DFT results

Mo1 N2 Zn1 (P63/mmc), biaxial ε∥ = +1.5%, (10-10) plane by HSE06 hybrid DFT => mean atomic volume 9.9 Å^3/atom
Cs1 K1 Li4 Rb2 Te4 (I4mm), biaxial ε∥ = +1.5%, (001) plane by DFT (PBEsol) => mean atomic volume 32.0 Å^3/atom
orthorhombic CsPbBr3, +1.6% strain applied along the [010] axis by r2SCAN meta-GGA => mean atomic volume 38.6 Å^3/atom [observed: unstrained CsPbBr3 (Pnma): volume = 39.83 Å³/atom (diffraction)]
Hg4 Mg1 Se1 Te4 (Imm2) by r2SCAN meta-GGA => mean atomic volume 33.7 Å^3/atom
BiMoN3 (Cmcm), -1% biaxial strain in the (001) plane by PET-OMat-S (machine-learned potential) => mean atomic volume 14.5 Å^3/atom
Rb5NaO2Te (P4/mmm) by HSE06 hybrid DFT => mean atomic volume 35.8 Å^3/atom
Fe3 Ga1 N1 (Pm-3m) by DFT-LDA => mean atomic volume 9.7 Å^3/atom
Ge1 Li2 Mg1 Te4 (I-4), biaxial ε∥ = +2%, (001) plane by DFT-LDA => mean atomic volume 30.4 Å^3/atom
As1 Ti1 (P-6m2), biaxial ε∥ = -2%, (0001) plane by HSE06 hybrid DFT => mean atomic volume 16.8 Å^3/atom
K1 Na2 Rb1 S2 (P4mm) by r2SCAN meta-GGA => mean atomic volume 26.8 Å^3/atom
Bi1 Os1 Sb1 (Pmn21) by r2SCAN meta-GGA => mean atomic volume 23.0 Å^3/atom
delta-Pd2Al3 by AM05 => mean atomic volume 15.7 Å^3/atom
LiBaInSb2 (I-4m2) by SOGGA11 => mean atomic volume 30.6 Å^3/atom
wolframite-type GaTaO4 (P2/c), +1.2% biaxial strain in the (001) plane by MACE-MPA-0+D3(BJ) (machine-learned potential) => mean atomic volume 11.0 Å^3/atom
Ca3 Hf2 O9 Pb1 (P-3m1) by r2SCAN meta-GGA => mean atomic volume 14.1 Å^3/atom
C1 Ge1 Si1 (P3m1), at p = 3 GPa by DFT-LDA => mean atomic volume 13.2 Å^3/atom
Br1 H1 I1 K1 (Pm) by PET-MAD-S 1.6 (machine-learned potential) => mean atomic volume 38.0 Å^3/atom
HfTiVSi6 (Cm) by N12 => mean atomic volume 14.1 Å^3/atom
Mo3 Ta5 (Pmm2) by EAM (force field) => mean atomic volume 17.0 Å^3/atom
VGa (Cmcm), -1.5% biaxial strain in the (001) plane by r2SCAN meta-GGA => mean atomic volume 13.7 Å^3/atom
MoP (P-6m2), -1% biaxial strain in the (11-20) plane by PET-OMat-S (machine-learned potential) => mean atomic volume 14.3 Å^3/atom [observed: unstrained MoP (P-6m2): volume = 14.35 Å³/atom (diffraction)]
Sb1 Sc2 Te1 (R3m) by DFT (PBEsol) => mean atomic volume 24.7 Å^3/atom
Al1 Co3 (Fm-3m) by SevenNet-l3i5 (machine-learned potential) => mean atomic volume 11.3 Å^3/atom
rutile SnO2 by r2SCAN meta-GGA => mean atomic volume 12.1 Å^3/atom [observed: volume = 11.97 Å³/atom (diffraction)]